DFT results

formula  space group  system  expt.  theory  remark  result
IrRh3  Pmmm  -  -  r2SCAN  -  electronic density of states near the Fermi level (within about 0.2 eV) 1.184 states/eV per atom; ⟨v<sub>F</sub>⟩ 4.555 10⁵ m/s; direction-averaged ω<sub>p</sub> 9.137 eV; product of resistivity and electron mean free path, averaged over directions 3.823 10⁻¹⁶ Ω m²
Ta<sub>3</sub>Cd  Cmmm  -  -  PBEsol  -  B<sub>0</sub> 168 GPa
HgCdSe<sub>2</sub>  Pmc2<sub>1</sub>  -  -  r2SCAN  -  cell volume per atom 29.2 A^3/atom
Zn<sub>2</sub>SSe  I-42d  -  -  r2SCANh  -  calculated E<sub>gap</sub> 2.87 eV
HgCdTe<sub>2</sub>  Cm  -  -  r2SCAN  -  lowest zone-center optical phonon frequency (negative if imaginary) 19.27 cm⁻¹
Y<sub>2</sub>ZnGeO<sub>6</sub>  R-3  -  -  r2SCAN  -  effective mass of electrons 0.51 m_e
AgScSe<sub>2</sub>  R-3m  -  -  HSE06  -  ΔE<sub>f</sub> -1.27 eV atom⁻¹
Sr<sub>3</sub>CaBr<sub>8</sub>  I4/mmm  -  -  SevenNet-0 (machine-learned potential)  -  ΔE<sub>f</sub> -2.22 eV atom⁻¹
Rh<sub>3</sub>Pt  I4/mmm  -  -  r2SCAN+SOC  -  cell volume per atom 14.1 A^3/atom
Mg2BeSe3  Cc  -  -  r2SCAN  -  cell volume per atom 22.9 A^3/atom
MnSnF6  P-1  -  -  PBEsol  not the ground state  magnetic moment per atom 0.62 μB/atom
CaZn<sub>3</sub>SeTe<sub>3</sub>  R3m  +0.8% (0001) biaxial strain  -  r2SCAN  -  strain energy E<sub>s</sub> 1.015 meV atom⁻¹; average in-plane normal stress (+ tensile, − compressive) 0.659 GPa
Rb<sub>2</sub>PtF<sub>4</sub>Cl<sub>2</sub>  I4/mmm  at the lattice parameters of Cs<sub>2</sub>PtF<sub>4</sub>Cl<sub>2</sub>  -  DD-RSH-CAM  -  calculated E<sub>gap</sub> 6.41 eV
LiHTe  Ama2  -  -  LDA  without LO-TO splitting  maximum zone-center phonon frequency (no LO-TO splitting) 1939 cm⁻¹
Cd<sub>3</sub>BeS<sub>2</sub>Te<sub>2</sub>  P3m1  6 GPa  -  HSE06  -  cell parameter a 4.063 Å; c-axis length 13.73 Å; calculated density 5.631 g/cm³; mean NN distance 2.390 Å; average Be-site bond length (4 nearest neighbors) 2.361 Å
hafnium disulphide (HfS<sub>2</sub>)  Fd-3m  -  -  PBEsol  -  calculated direct gap E<sub>g</sub>,dir 0.397 eV
GeSi<sub>3</sub>  P2/m  -  -  HSE06  -  cell parameter a 6.391 Å; b lattice parameter 3.874 Å; c-axis length 6.696 Å; calculated density 3.142 g/cm³; mean NN distance 2.361 Å; β (conventional cell) 90.01 degrees
La2WN4  Fddd  -  -  PBEsol  -  effective mass of electrons 0.41 m_e
HfTiN<sub>2</sub>S  I4mm  +1% (001) biaxial strain  -  HSE06  without LO-TO splitting  maximum zone-center phonon frequency (no LO-TO splitting) 669 cm⁻¹
KIF<sub>2</sub>  P6<sub>3</sub>/mmc  -  -  HSEsol  -  cell volume per atom 25.3 A^3/atom
Na<sub>4</sub>ZnAs<sub>2</sub>  R-3m  -  -  PET-MAD-S 1.6 (machine-learned potential)  without LO-TO splitting  maximum zone-center phonon frequency (no LO-TO splitting) 338 cm⁻¹
Ti<sub>2</sub>CuAl<sub>8</sub>  P4/mmm  -  -  PBEsol  -  electronic density of states near the Fermi level (within about 0.4 eV) 0.504 states/eV per atom; Voigt–Reuss–Hill shear modulus 58.73 GPa; E<sub>VRH</sub> 149.4 GPa; elastic stiffness coefficient c<sub>11</sub> 192.2 GPa; elastic stiffness coefficient c<sub>12</sub> 49.02 GPa; elastic stiffness coefficient c<sub>13</sub> 84.03 GPa
HGaO<sub>2</sub>  R3m  -  HGaO2 (Pnma): volume = 8.19 Å³/atom (diffraction)  PBEsol  -  cell volume per atom 8.7 A^3/atom
RhPt<sub>2</sub>Zn  Cmmm  -  -  PBEsol  -  polycrystalline shear wave velocity 2.538 km s⁻¹; elastic Debye temperature θ<sub>D</sub> 349.7 K
CaZnSe<sub>2</sub>  R-3m  -  -  PBEsol  -  lowest zone-center optical phonon frequency (negative if imaginary) 78.45 cm⁻¹
CdHg2ZnTe4  P-4m2  -  -  HSE06  -  cell parameter a 4.562 Å; c-axis length 12.94 Å; calculated density 6.716 g/cm³; mean NN distance 2.780 Å; shortest Zn–X distance (X in the first shell) 2.696 Å; longest center-to-vertex distance in the Zn coordination polyhedron 2.696 Å
InGa<sub>6</sub>P<sub>7</sub>  R3m  +1% (0001) biaxial strain  -  DSH+SOC  -  calculated direct gap E<sub>g</sub>,dir 2.004 eV
LuSbI<sub>6</sub>  C2  -1% (001) biaxial strain  -  rVV10  -  strain energy E<sub>s</sub> 0.886 meV atom⁻¹; average in-plane normal stress (+ tensile, − compressive) -0.352 GPa
TiNbSi<sub>3</sub>C<sub>5</sub>  P3m1  -  -  HSE06  -  cell volume per atom 11.6 A^3/atom
LiNbIrIn  F-43m  -  -  BLYP  -  B<sub>0</sub> 144 GPa
Ca<sub>3</sub>SiO  Imma  -1% (001) biaxial strain  unstrained Ca3SiO (Pnma): volume = 20.98 Å³/atom (diffraction)  PET-MAD-S 1.6 (machine-learned potential)  -  cell volume per atom 20.4 A^3/atom
Ta2Au  Fmmm  on the lattice of Ta2Pd  -  LDA  -  electronic density of states near the Fermi level (within about 0.2 eV) 0.619 states/eV per atom; ⟨v<sub>F</sub>⟩ 5.152 10⁵ m/s